{"formula": "hexagonal AlB2", "sg": "P6/mmm, no. 191", "case": "Ge at the Al position, substituted fraction x = 1/8", "xc": "DFT-HSE06", "substitution energy E_sub [eV]": 2.61}
{"formula": "Pt2Pd3Zn2", "case": "slab cut parallel to the (100) plane, slab thickness of about 13 Å, indexed in the ordered cell, Pd atoms nearest the surface replaced with Cu", "xc": "DFT-PBEsol", "mean density of states in a window of roughly ±0.2 eV centred on EF [states/eV per atom]": 0.577}
{"formula": "Sr2PtH6", "sg": "Cmce", "xc": "DFT-HSE06", "lattice parameter a [Å]": 13.74, "b lattice parameter [Å]": 5.648, "unit-cell parameter c [Å]": 5.649, "crystallographic density Dx [g/cm^3]": 5.700, "average nearest-neighbor distance [Å]": 2.013, "minimum nearest-neighbour distance [Å]": 1.652}
{"formula": "rhombohedral ScInO(10-11) surface", "sg": "R-3m, no. 166", "case": "film 5.9 angstroms in thickness", "xc": "DFT-r2SCAN", "mean density of states in a window of roughly ±0.2 eV centred on EF [states/eV per atom]": 0.255}
{"formula": "CdSn3O4", "sg": "P21/m", "case": "neutral O vacancy (site 4 of 4), 32-atom cell, from the pure elements", "xc": "DFT (LDA)", "remark": "doubtful: it includes the strain energy of another functional's geometry", "E_form [eV]": 3.94}
{"formula": "orthorhombic TaRh2(100) surface", "sg": "Cmmm, no. 65", "case": "film 7.8 angstroms in thickness", "xc": "DFT-PBEsol", "mean density of states in a window of roughly ±0.2 eV centred on EF [states/eV per atom]": 0.857}
{"formula": "monoclinic Rb2KYF6", "case": "neutral K self-interstitial, supercell size: 40 atoms, reference: pure elements", "xc": "DFT-HSE06", "remark": "doubtful: it includes the strain energy of another functional's geometry", "E_form [eV]": 2.81}
{"formula": "rhombohedral Ba4La3YTe8", "sg": "R-3m, no. 166", "xc": "vdW-DF3-opt1", "mean density of states in a window of roughly ±0.4 eV centred on EF [states/eV per atom]": 0.511}
{"formula": "rhombohedral Zn5Se3Te2", "sg": "R3m, no. 160", "xc": "DFT-PBEsol", "computed Eg^dir [eV]": 0.436}
{"formula": "tetragonal Zr3TiRh4(110) surface", "sg": "P4/mmm, no. 123", "case": "film 8.8 angstroms in thickness", "xc": "DFT-HSE06", "remark": "doubtful: it includes the strain energy of another functional's geometry", "surface energy [J m⁻²]": 1.57}
{"formula": "WIr3Co2", "case": "slab cut parallel to the (110) plane, slab thickness of about 8 Å, indexed in the ordered cell, Co atoms nearest the surface replaced with Ru", "xc": "DFT-r2SCAN", "remark": "doubtful", "work function φ [eV]": 4.75}
{"formula": "monoclinic In3AsS3(010) surface", "sg": "Cm, no. 8", "case": "film 4.0 angstroms in thickness", "xc": "r2SCAN+rVV10", "surface energy [J m⁻²]": 0.41}
{"formula": "Sn4SO7", "sg": "R3", "xc": "DFT-r2SCAN", "formation enthalpy [eV/atom]": -1.46}
{"formula": "half-Heusler MgPdSb(110) surface", "sg": "F-43m, no. 216", "case": "film 19.9 angstroms in thickness", "xc": "DFT-HSE06", "work function φ [eV]": 4.47}
{"formula": "monoclinic AsP", "sg": "P21/m, no. 11", "case": "two-dimensional crystal, 3-layer slab", "xc": "rVV10", "computed Eg^dir [eV]": 0.504, "experiment": "bulk AsP (alloy, Cmce): band gap 0.23 eV (FTIR absorption)"}
{"formula": "Ag2PdF4", "sg": "P21/c", "case": "(010) surface, 13.1 Å film", "xc": "DFT (LDA)", "CBM depth below vacuum [eV]": 5.20}
{"formula": "tetragonal Mg4GaSn5", "sg": "P4/mmm, no. 123", "xc": "DFT-r2SCAN", "lattice parameter a [Å]": 3.336, "unit-cell parameter c [Å]": 21.05, "crystallographic density Dx [g/cm^3]": 5.393, "average nearest-neighbor distance [Å]": 3.157, "minimum nearest-neighbour distance [Å]": 3.150}
{"formula": "tetragonal Ga4GeSb2Te(100) surface", "sg": "I-42m, no. 121", "case": "film 12.1 angstroms in thickness", "xc": "DFT-r2SCAN", "CBM depth below vacuum [eV]": 3.85}
{"formula": "tetragonal BaIrRhB2", "sg": "I-4m2, no. 119", "xc": "DFT-r2SCAN", "lattice parameter a [Å]": 3.924, "unit-cell parameter c [Å]": 11.45}
{"formula": "rhombohedral TlAgMnSnBr6", "sg": "R3, no. 146", "xc": "DFT-HSE06", "largest atomic spin magnetic moment [μ_B]": 4.569, "ΔE_mix vs. R-3 Tl2MnSnBr6 and R-3 Ag2MnSnBr6 [meV atom⁻¹]": 20.27}
{"formula": "orthorhombic Ba2CuO3", "sg": "Immm, no. 71", "case": "Hf at the Ba position, substituted fraction x = 1/10", "xc": "AM05", "mean density of states in a window of roughly ±0.4 eV centred on EF [states/eV per atom]": 0.215}
{"formula": "orthorhombic ZrMoSi(001) surface", "sg": "Pnma, no. 62", "case": "film 4.1 angstroms in thickness", "xc": "DFT-HSE06", "mean density of states in a window of roughly ±0.2 eV centred on EF [states/eV per atom]": 0.817}
{"formula": "Pd3Ge", "sg": "Pnma", "xc": "DFT-r2SCAN", "formation enthalpy [eV/atom]": -0.44}
{"formula": "monoclinic K2CdCl4", "sg": "C2/m, no. 12", "xc": "DFT (LDA)", "remark": "doubtful: it includes the strain energy of another functional's geometry", "formation enthalpy [eV/atom]": -1.73}
{"formula": "cubic SrAuBi(110) surface", "sg": "F-43m, no. 216", "case": "film 7.5 angstroms in thickness", "xc": "DFT-PBEsol", "average nearest-neighbor distance [Å]": 2.945, "vertical distance between the film's topmost and bottommost nuclei [Å]": 5.816, "minimum nearest-neighbour distance [Å]": 2.771}
{"formula": "monoclinic Ca4Bi4O8ICl3", "sg": "Cm, no. 8", "xc": "DFT-HSE06", "crystallographic density Dx [g/cm^3]": 5.634, "average nearest-neighbor distance [Å]": 2.394, "lattice parameter a [Å]": 11.38, "b lattice parameter [Å]": 11.15, "unit-cell parameter c [Å]": 6.642, "conventional-cell β [°]": 108.3}
{"formula": "rhombohedral Ta3V3Rh2(10-10) surface", "sg": "R32, no. 155", "case": "film 6.0 angstroms in thickness", "xc": "r2SCAN+SOC", "mean density of states in a window of roughly ±0.2 eV centred on EF [states/eV per atom]": 1.171}
{"formula": "chalcopyrite CdSnP2", "sg": "I-42d, no. 122", "case": "Mg at the Sn position, substituted fraction x = 1/8", "xc": "DFT-r2SCAN", "lattice parameter a [Å]": 5.891, "unit-cell parameter c [Å]": 11.72, "doped-site bond distance d_avg, averaged over the 4 nearest neighbours [Å]": 2.530, "ΔV_atom/V_atom [%]": -0.379}
{"formula": "CaIrIn4", "sg": "Pmma", "case": "(001) surface, 7.4 Å film", "xc": "DFT-r2SCAN", "average nearest-neighbor distance [Å]": 2.853, "vertical distance between the film's topmost and bottommost nuclei [Å]": 5.612, "minimum nearest-neighbour distance [Å]": 2.658}
{"formula": "tetragonal Pt8NaNi23", "sg": "P4/mmm, no. 123", "xc": "DFT-r2SCAN", "mean density of states in a window of roughly ±0.4 eV centred on EF [states/eV per atom]": 1.080, "DOS spin polarization near EF [%]": -70.97, "largest atomic spin magnetic moment [μ_B]": 0.994}
{"formula": "orthorhombic BiAsS3(010) surface", "sg": "Pnma, no. 62", "case": "film 7.5 angstroms in thickness", "xc": "DFT (LDA)", "computed Eg^dir [eV]": 0.785}
{"formula": "monoclinic PbMn2Br6", "sg": "C2/m, no. 12", "case": "two-dimensional crystal, 2-layer slab", "xc": "HISS", "remark": "doubtful", "orientationally averaged effective hole mass (harmonic average) [m_e]": 2.156}